Calculated properties

CaLaCuSe<sub>3</sub> (calcium lanthanum copper selenide) in Cmcm was studied in r2SCAN+rVV10 (remark: without LO-TO splitting), where its highest-frequency Γ mode without LO–TO splitting equals 197 cm⁻¹.
Within r²SCAN, B6O in R-3m (remark: without LO-TO splitting) is found to have a highest-frequency Γ mode without LO–TO splitting of 1152 cm⁻¹.
Ca<sub>2</sub>OsH<sub>6</sub> (calcium osmium hydride) in Fm-3m was studied in r²SCAN (remark: without LO-TO splitting), where its highest-frequency Γ mode without LO–TO splitting equals 1972 cm⁻¹.
CaMoSbO<sub>6</sub> in C2/c was studied in r2SCAN+U (remark: without LO-TO splitting), where its highest-frequency Γ mode without LO–TO splitting equals 710 cm⁻¹.
CaSn<sub>2</sub>N<sub>2</sub> (calcium tin nitride) in R-3m was studied in r2SCAN+rVV10 (remark: without LO-TO splitting), where its highest-frequency Γ mode without LO–TO splitting equals 561 cm⁻¹.
PdGeTeS2 in C2/m was studied in r2SCAN+rVV10 (remark: without LO-TO splitting), where its highest-frequency Γ mode without LO–TO splitting equals 404 cm⁻¹.
lead(II) sulfide in I4/mmm was studied in r2SCAN+rVV10 (remark: without LO-TO splitting), where its highest-frequency Γ mode without LO–TO splitting equals 236 cm⁻¹. As measured, PbS (Fm-3m) has a highest zone-centre phonon of 65 cm⁻¹ (at 300 K).
Within r2SCAN+U, CsMn<sub>2</sub>V<sub>2</sub>O<sub>7</sub>Cl in Pma2 (remark: without LO-TO splitting) is found to have a highest-frequency Γ mode without LO–TO splitting of 917 cm⁻¹.